Task: estimate the DFT (r2SCAN) result for LiBaP (#194).
Answer: formation energy -1.11 eV per atom

Q: What does derived from r²SCAN and from the RPA on the volume (on r²SCAN's orbitals) give for Ca2GaSbN4 (#31)?
A: The shrinkage by the RPA is -0.4 %.

Task: estimate the DFT (r2SCAN) result for NiAl5 (#140).
Answer: shear modulus 60 GPa and Young's modulus 150 GPa

Q: What does DFT (r2SCAN) give for Zr2Mo2C3 (#12)?
A: The magnetic moment is 0.00 μB per atom.

Q: What does r²SCAN+U give for Mn(NO3)2 (Pa-3)?
A: The largest atomic moment is 4.33 μB, the magnetisation is 0.00 T and the lead of parallel spins over the best other order is -1 meV per magnetic atom.

Task: estimate the DFT (r2SCAN) result for Ca5Al9 (#166).
Answer: bulk modulus 53 GPa

Task: estimate the DFT (r2SCAN) result for LaRuSi2 (#11).
Answer: volume 19.1 Å³ per atom

Q: What does DFT (r2SCAN) give for the (0001) surface of LaIr2O6 (P-31m) (remark: may be polar)?
A: The surface energy is 1.09 J/m².

Task: estimate the DFT (r2SCAN) result for AgCu2PS4 (#31).
Answer: magnetic moment 0.00 μB per atom

In experiments on HgGa2S4 (I-4), the volume is 22.21 Å³/atom (diffraction).
Task: estimate the DFT (r2SCAN) result for defect chalcopyrite HgGa2S4.
Answer: volume 22.9 Å³ per atom

Task: estimate the diffusion Monte Carlo on cohesion (with LDA's fixed nodes) result for Cs3SbH2 (P-1).
Answer: cohesive energy by diffusion Monte Carlo 2.01 eV per atom

Q: What does DFT (r2SCAN) give for Heusler Co2NbGa?
A: The bulk modulus is 206 GPa.